Simulation summary

GaInAsSb [R3m], +3% uniaxial strain along [0001] by DFT-LDA → volume 28 Å³ per atom
rock-salt GaP by DFT (PBE) → volume 17 Å³ per atom; vs observed: GaP (F-43m): volume = 20.24 Å³/atom (diffraction)
Mg4CBr4 [I4/mmm], pressurized to 1.5 GPa by DFT (PBE) → volume 20 Å³ per atom
FePt3 [P4/mmm], pressurized to 4.5 GPa by MEAM (force field) → volume 14 Å³ per atom; vs observed: FePt3 (Pm-3m) at ambient pressure: volume = 14.42 Å³/atom (diffraction)
HfV4C3 [P63/mmc] by GFN1-xTB (tight binding) (remark: doubtful: it relaxed to a cell whose proportions differ from the given one's by over 8%) → volume 11 Å³ per atom
CO2 [P6222], pressurized to 9 GPa by DFT-LDA → volume 8 Å³ per atom; vs observed: CO2 (Pa-3) at ambient pressure: volume = 14.82 Å³/atom (150 K, diffraction)
In5PAs4 [I-4], +2% isotropic strain within the (001) plane by PBE+D3(BJ) → volume 29 Å³ per atom
Ti2Si3C3Sn2 [R3m] by DFT-LDA → volume 15 Å³ per atom
Al2PAs [P3m1] by GFN1-xTB (tight binding) → volume 21 Å³ per atom
Mg2Zn3O5 [R-3m], pressurized to 6 GPa by SevenNet-0 (machine-learned potential) → volume 10 Å³ per atom
AlN, +1.5% isotropic strain within the (0001) plane by PET-MAD-S 1.6 (machine-learned potential) → volume 11 Å³ per atom; vs observed: unstrained AlN (P63mc): volume = 10.43 Å³/atom (diffraction)
MgHgZn6S8 [P3m1] by PET-MAD-S 1.6 (machine-learned potential) → volume 21 Å³ per atom